DFT results

r2SCAN predicts that the Pb_In defect in orthorhombic InAuCa in Pnma, No. 62 (25% Pb-doped) has a density of states within about 0.4 eV of the Fermi level of 0.432 states/eV per atom.
PET-MAD-S 1.6 (machine-learned potential) predicts that Zn8N4HF3 in C222 has a formation energy of -0.70 eV per atom.
LDA gives tetragonal GaZn2Au in P4/mmm, No. 123 a density of states within about 0.2 eV of the Fermi level of 0.264 states/eV per atom and a mean Fermi velocity of 10.12 10⁵ m/s.
optPBE-vdW gives a (111) slab of cubic In2Zr6N in Fm-3m, No. 225 (15.4-Å-thick slab) a work function of 4.22 eV.
LDA gives the Ge_Te^{0} defect in a sheet of germanium monotelluride (GeTe) (36-atom supercell, Ge-rich conditions) (remark: doubtful: it includes the strain energy of another functional's geometry) a formation energy of 1.39 eV.
BEEF-vdW predicts that a (11-20) slab of rhombohedral CuNi3 in R-3m, No. 166 (4.9-Å-thick slab) has a net magnetic moment of 0.45 μB per atom.
PBEsol gives the Ta_Nb^{0} defect in rhombohedral Nb3TaCa3N8 in R-3m, No. 166 (vs. pure elements, 30 atoms/cell) a formation energy of -0.35 eV.
r2SCAN+rVV10 predicts that the N_S defect (next to 2 Mo and 1 W) in a sheet of ordered W0.5Mo0.5SSe (1 out of 12) (remark: doubtful) has an ionization potential of 5.13 eV.
r2SCAN gives a (001) slab of tetragonal La5PSe4 in I4/mmm, No. 139 (15.0-Å-thick slab) a density of states within about 0.2 eV of the Fermi level of 0.493 states/eV per atom.
PBEsol gives the Cl_O defect (next to 1 Ge) in tetragonal MgBa2Ge2O7 in P-42_1m, No. 113 (1 out of 14) a substitution energy of 3.14 eV.
HSE06 predicts that tetragonal GaIr2Sr2Ge in P4mm, No. 99 has a density of states within about 0.4 eV of the Fermi level of 0.410 states/eV per atom.
PBEsol+D3(BJ) gives Ga4P3As in Cc a calculated widest gap near the Fermi level of 1.105 eV and a calculated gap between filled and empty levels of 1.105 eV. In experiments on GaP0.75As0.25 (alloy, F-43m), the band gap is 2.12 eV (300 K, indirect, single-crystal epitaxial film, optical measurement).
MACE-MPA-0 (machine-learned potential) gives SnS in I4/m a volume of 31.8 Å³ per atom. As measured, SnS (Pnma) has a volume of 24.31 Å³/atom (diffraction).
PBEsol predicts that the Sn_Si^{0} defect (4-fold site) in rhombohedral ordered Sn1.5Ge0.5SiN4 in R3m, No. 160 (vs. pure elements, 28 atoms/cell) has a formation energy of 2.14 eV.
PBEsol predicts that TiSi2C3 in P3m1 (remark: doubtful) has a mean electron effective mass of 0.82 electron masses.
HSE06 predicts that orthorhombic Ru12MoV3 in Imm2, No. 44 has a calculated band gap of 0.00 eV.
HSE06 predicts that a (100)-oriented film of magnesium tin nitride (MgSnN2) (thickness ≈ 9 Å, indexed as {10-10} in the underlying hexagonal cell, Ge substituted for the outermost Sn) has an ionization potential of 5.56 eV.
r2SCAN gives the S_Te^{0} defect (site 1 of 5) in monoclinic Zn6STe5 in Pm, No. 6 (24-atom supercell) a mean outward shift of the defect site's first shell of neighbours of -0.201 Å and a largest shift of a host atom of 0.259 Å.
r2SCAN+D3(BJ) gives TaMoW2Se8 in Pmm2 a volume of 20.9 Å³ per atom.
HSE06 gives a (100) slab of tetragonal GaIn2PSb2 in I-4m2, No. 119 (10.9-Å-thick slab) a calculated smallest direct gap of 1.023 eV.
MACE-MPA-0 (machine-learned potential) predicts that triclinic GaBAl6N4As4 in P1, No. 1 (remark: doubtful: it relaxed to a cell whose proportions differ from the given one's by over 8%) has a shear modulus (Hill average) of 39.96 GPa, a Young's modulus (Hill average) of 106.8 GPa, a highest zone-centre vibration of the computed cell of 617.9 cm⁻¹, an energy of mixing from GaAl3N2As2 and BAl3N2As2 in the Cm structure of 4.840 meV/atom, a Poisson's ratio (Hill average) of 0.336 and a Vickers hardness (empirical estimate) of 6.034 GPa.
r2SCAN gives Ba4ZnCd3O4S4 in Cm (remark: doubtful: it includes the strain energy of another functional's geometry) a formation energy of -1.93 eV per atom.
HSE06 predicts that the V_Ta^{0} defect (4-fold site) in orthorhombic Ta4SiC2 in Cmcm, No. 63 (vs. pure elements, 42 atoms/cell) (remark: doubtful: it includes the strain energy of another functional's geometry) has a formation energy of 4.00 eV.
PBEsol0 predicts that orthorhombic AuYOSe in Cmme, No. 67 has a calculated widest gap near the Fermi level of 1.780 eV and a calculated gap between filled and empty levels of 1.780 eV.
WC predicts that a (010) slab of orthorhombic ordered Mg0.5Cd0.5S in Pmmn, No. 59 (13.2-Å-thick slab) has an ionization potential of 5.21 eV.
HSE06 predicts that orthorhombic Sc3CaLi4 in Cmmm, No. 65 has a bulk modulus of 31 GPa.
r2SCAN gives the In_Pd defect in tetragonal Al5Pd in I4/mcm, No. 140 (1 out of 8) a lattice constant a of 6.364 Å, a lattice constant c of 10.14 Å, a mean distance from the doped site to its 10 nearest neighbours of 2.795 Å and a change in volume per atom of 1.908 %.
PBEsol gives a (10-10) slab of trigonal Ti2WO6 in P-31m, No. 162 (4.3-Å-thick slab) (remark: doubtful) a work function of 3.29 eV.
PBEsol predicts that a two-dimensional structure of VMo2Se5Te (remark: doubtful: the moment doesn't fit the electron count, so bands are partly filled on this k-mesh) has a calculated widest gap near the Fermi level of 0.722 eV and a calculated gap between filled and empty levels of 0.000 eV.
PBEsol gives orthorhombic ordered Al0.5Ga0.5P0.25Sb0.75 in Amm2, No. 38 a shear modulus (Hill average) of 30.96 GPa, a Young's modulus (Hill average) of 78.77 GPa, a highest zone-centre vibration of the computed cell of 379.9 cm⁻¹, a Poisson's ratio (Hill average) of 0.272, a Vickers hardness (empirical estimate) of 4.676 GPa and a longitudinal speed of sound in a polycrystal of 4.638 km/s.
HSE06 predicts that a (100) slab of tetragonal Rh2MnSb in I4/mmm, No. 139 (8.2-Å-thick slab) has a density of states within about 0.2 eV of the Fermi level of 0.310 states/eV per atom, a spin polarisation near the Fermi level of 5.13 % and a largest spin moment on one atom of 4.602 μB.
r2SCAN gives rhombohedral B2CV6 in R-3, No. 148 a density of 5.608 g/cm³, a mean distance to the nearest neighbour of 2.049 Å, a lattice constant a of 5.049 Å, a lattice constant c of 13.65 Å, a mean distance from C to its 6 nearest neighbours of 2.039 Å and a mean distance from B to its 6 nearest neighbours of 2.085 Å.